Simulation summary

CdGa$_{2}$S$_{4}$ (cadmium thiogallate) (space group Fd$\bar{3}$m, cubic), on the lattice of CdAl2S4 by DFT (LDA) => hole effective mass (harmonic mean over directions) 0.649 m_e [experiment: unstrained CdGa2S4 (I-4): hole mass = 0.59 m_e (single crystal, 10 K, analysis of measured exciton spectra)]
Hf2Zr3O10 (space group C2/m), +1.5% shear strain between [001] and [010] by DFT (PBEsol) (remark: doubtful) => hole effective mass (harmonic mean over directions) 0.705 m_e
InGa2Al2P5 (space group Imm2) by DFT (LDA) => hole effective mass (harmonic mean over directions) 0.256 m_e
MgZnHgTe$_{3}$ (space group C222, orthorhombic) by r²SCAN+D3(BJ)-ATM => hole effective mass (harmonic mean over directions) 0.258 m_e